Calculated properties

SevenNet-l3i5 (machine-learned potential) gives wadsleyite (Mg2SiO4) (Imma) a volume per atom of 10.0 Å3/atom. Experiment gives Mg2SiO4 (Imma) a volume of 9.62 Å³/atom (diffraction).
DFT-r2SCAN predicts that Cs2Ag2ZnHgSe4 (C222) has a volume per atom of 28.4 Å3/atom.